Calculated properties

tetragonal TaPdNi2 (P4/mmm)
functional: HSE06 hybrid DFT
near-Fermi-level density of states (DOS, window half-width ≈ 0.2 eV): 0.817 states/eV per atom
Fermi velocity averaged over the Fermi surface: 3.068 10⁵ m/s

rhombohedral Nb5Re2 (R-3m)
functional: DFT (PBEsol)
near-Fermi-level density of states (DOS, window half-width ≈ 0.2 eV): 0.532 states/eV per atom

tetragonal RuRh3Al4 (P4/mmm)
functional: DFT (PBEsol)
near-Fermi-level density of states (DOS, window half-width ≈ 0.2 eV): 0.180 states/eV per atom

cubic HfFePb2O6 (Fm-3m)
functional: DFT (PBEsol)
near-Fermi-level density of states (DOS, window half-width ≈ 0.2 eV): 0.367 states/eV per atom
spin polarization near E_F: -100 %
max. atomic spin moment m_s: 1.585 μB

CaVCrB6 (Imm2), +0.8% biaxial strain in the (001) plane
functional: DFT (PBEsol)
near-Fermi-level density of states (DOS, window half-width ≈ 0.2 eV): 0.387 states/eV per atom
E_strained − E_unstrained: 1.607 meV atom⁻¹
average in-plane normal stress (+ tensile, − compressive): 3.393 GPa

monoclinic Hf2TiSe6 (C2/m), +1% uniaxial strain along [010]
functional: DFT-LDA
near-Fermi-level density of states (DOS, window half-width ≈ 0.2 eV): 0.113 states/eV per atom

tetragonal Sc5HfAu4 (P4/mmm)
functional: r2SCAN meta-GGA
near-Fermi-level density of states (DOS, window half-width ≈ 0.2 eV): 0.710 states/eV per atom
VRH shear modulus G: 44.33 GPa
aggregate Young's modulus Y (VRH): 116.5 GPa
single-crystal elastic constant C11: 155.0 GPa
single-crystal elastic constant C12: 77.07 GPa
single-crystal elastic constant C13: 84.40 GPa

rhombohedral La2NiVO6 (R-3)
functional: DFT (PBEsol)
near-Fermi-level density of states (DOS, window half-width ≈ 0.2 eV): 0.489 states/eV per atom
spin polarization near E_F: -99.92 %
max. atomic spin moment m_s: 1.390 μB

tetragonal CuAl8 (I4/mmm)
functional: DFT-LDA
near-Fermi-level density of states (DOS, window half-width ≈ 0.2 eV): 0.328 states/eV per atom

trigonal Pt2Al3 (P-3m1)
functional: DFT (PBEsol)
near-Fermi-level density of states (DOS, window half-width ≈ 0.2 eV): 0.173 states/eV per atom
VRH shear modulus G: 82.17 GPa
aggregate Young's modulus Y (VRH): 211.8 GPa
single-crystal elastic constant C11: 265.6 GPa
single-crystal elastic constant C12: 116.3 GPa
single-crystal elastic constant C13: 107.0 GPa

orthorhombic TaPd3 (Pmmn), on the lattice of TaNi3
functional: HISS
near-Fermi-level density of states (DOS, window half-width ≈ 0.2 eV): 0.296 states/eV per atom

L10 iron platinum (P4/mmm)
functional: r2SCAN-L
near-Fermi-level density of states (DOS, window half-width ≈ 0.2 eV): 0.656 states/eV per atom
Fermi velocity averaged over the Fermi surface: 5.129 10⁵ m/s
spin polarization near E_F: -45.18 %
max. atomic spin moment m_s: 3.041 μB
measured: ordered moment = 2.8 μB (for Fe, by neutron diffraction, on a bulk sample)

monoclinic Ru3Ni2Al5 (P2/m)
functional: v2-sregTM
near-Fermi-level density of states (DOS, window half-width ≈ 0.2 eV): 0.209 states/eV per atom

tetragonal TiNbCo2Si4 (P-4m2)
functional: DFT-LDA
remark: doubtful: the average over energy may be far from the value at the Fermi level itself, and can even change the other way
near-Fermi-level density of states (DOS, window half-width ≈ 0.2 eV): 0.737 states/eV per atom

Co3CuAl4 (P4/mmm)
functional: mBEEF
near-Fermi-level density of states (DOS, window half-width ≈ 0.2 eV): 0.358 states/eV per atom

B20 chromium monogermanide, spins parallel
functional: r2SCAN meta-GGA
near-Fermi-level density of states (DOS, window half-width ≈ 0.2 eV): 0.522 states/eV per atom
spin polarization near E_F: -37.96 %
max. atomic spin moment m_s: 1.964 μB

Ta3Nb (Cmcm)
functional: MS-B86bl
near-Fermi-level density of states (DOS, window half-width ≈ 0.2 eV): 1.327 states/eV per atom

tetragonal Ti8Ir (I4/mmm), at 12 GPa
functional: DFT-LDA
near-Fermi-level density of states (DOS, window half-width ≈ 0.2 eV): 1.639 states/eV per atom

tetragonal InGa2 (I4/mmm)
functional: DFT-LDA
near-Fermi-level density of states (DOS, window half-width ≈ 0.2 eV): 0.379 states/eV per atom
Fermi velocity averaged over the Fermi surface: 11.39 10⁵ m/s

1T-vanadium ditelluride (P-3m1), -1.5% biaxial strain in the (0001) plane
functional: DFT-LDA
near-Fermi-level density of states (DOS, window half-width ≈ 0.2 eV): 0.838 states/eV per atom
Fermi velocity averaged over the Fermi surface: 3.122 10⁵ m/s
max. atomic spin moment m_s: 0.000 μB
spin polarization near E_F: -0.94 %

tetragonal Co2Pt2PdNi (P4mm)
functional: DFT-LDA
near-Fermi-level density of states (DOS, window half-width ≈ 0.2 eV): 1.142 states/eV per atom
spin polarization near E_F: -50.09 %
max. atomic spin moment m_s: 1.796 μB

tetragonal Ni3Au2Zn3 (P-4m2)
functional: DFT (PBEsol)
near-Fermi-level density of states (DOS, window half-width ≈ 0.2 eV): 0.393 states/eV per atom

orthorhombic TaPt2 (Immm)
functional: vdW-DF-cx
near-Fermi-level density of states (DOS, window half-width ≈ 0.2 eV): 0.527 states/eV per atom
Fermi velocity averaged over the Fermi surface: 6.017 10⁵ m/s

tetragonal Ba2NbO4 (I4/mmm)
functional: LAK
near-Fermi-level density of states (DOS, window half-width ≈ 0.2 eV): 0.421 states/eV per atom

hexagonal plutonium trifluoride (P63/m)
functional: PBEsol+SOC
remark: doubtful
near-Fermi-level density of states (DOS, window half-width ≈ 0.2 eV): 1.906 states/eV per atom

orthorhombic MoNi3 (Pmmn)
functional: WC
near-Fermi-level density of states (DOS, window half-width ≈ 0.2 eV): 0.785 states/eV per atom

cubic RuNiPtIn (F-43m)
functional: optB88-vdW+SOC
near-Fermi-level density of states (DOS, window half-width ≈ 0.2 eV): 1.370 states/eV per atom
max. atomic spin moment m_s: 0.725 μB
largest orbital moment magnitude on any atom: 0.090 μB

Ti4AlC2O (P-6m2)
functional: AM05
near-Fermi-level density of states (DOS, window half-width ≈ 0.2 eV): 0.368 states/eV per atom

NbWCoAl6 (P2)
functional: DFT (PBEsol)
near-Fermi-level density of states (DOS, window half-width ≈ 0.2 eV): 0.517 states/eV per atom

orthorhombic Re5Fe (Cmmm)
functional: AM05
near-Fermi-level density of states (DOS, window half-width ≈ 0.2 eV): 0.978 states/eV per atom
spin polarization near E_F: -4.39 %
max. atomic spin moment m_s: 1.242 μB

hexagonal SrAlGe (P-6m2)
functional: DFT (PBEsol)
near-Fermi-level density of states (DOS, window half-width ≈ 0.2 eV): 0.409 states/eV per atom
Fermi velocity averaged over the Fermi surface: 5.994 10⁵ m/s

orthorhombic CoReS4 (Cmmm)
functional: DFT-LDA
near-Fermi-level density of states (DOS, window half-width ≈ 0.2 eV): 0.900 states/eV per atom